Sr₂Zn₂GeSn in P6̄m2, #187 / PET-OMat-S (machine-learned potential) / bulk modulus K 39 GPa
CsCuO in I4/mmm, #139 / CAM-B3LYP / bulk modulus K 26 GPa
Cs₂CeBr₆ in P3̄m1, #164, using the Cs₂CeCl₆ cell parameters / PBEsol / bulk modulus K 29 GPa
SrTiH₄ in R3̄m, #166 / vdW-DF-cx / bulk modulus K 74 GPa
GaAlBP3 in Cm / r²SCAN / bulk modulus K 106 GPa
TiWRu3Co3 in P-4m2 / MACE-MPA-0 (machine-learned potential) / bulk modulus K 251 GPa
Zr₄HfAlN₆ in C2/m, #12 / r²SCAN / bulk modulus K 162 GPa
Al4NP2As in Pmm2 / PET-MAD-S 1.6 (machine-learned potential) / bulk modulus K 95 GPa
ZnY2SiN4 in I-42m / PBEsol / bulk modulus K 133 GPa
CdZr3O in Cmcm, on the lattice of MgZr3O / r²SCAN / bulk modulus K 120 GPa
BaLa₄Y₄ in I4/mmm, #139, using the BaEu₄Y₄ cell parameters / PBEsol / bulk modulus K 28 GPa
Al₄B₂N₄AsP in Cm, #8 / PET-OMat-S (machine-learned potential) / bulk modulus K 164 GPa
omega-phase Ti / EAM (force field) / bulk modulus K 107 GPa; vs expt.: bulk modulus 111 GPa (polycrystal, resonant ultrasound)
Laves phase KBi₂ / MACE-MPA-0 (machine-learned potential) / bulk modulus K 26 GPa
GdCoAl₅ in P4/mmm, #123 / PET-OMat-S (machine-learned potential) / bulk modulus K 92 GPa
C₁₆H₁₀CdN₄O₂ in P1̄, #2 / rVV10 / bulk modulus K 19 GPa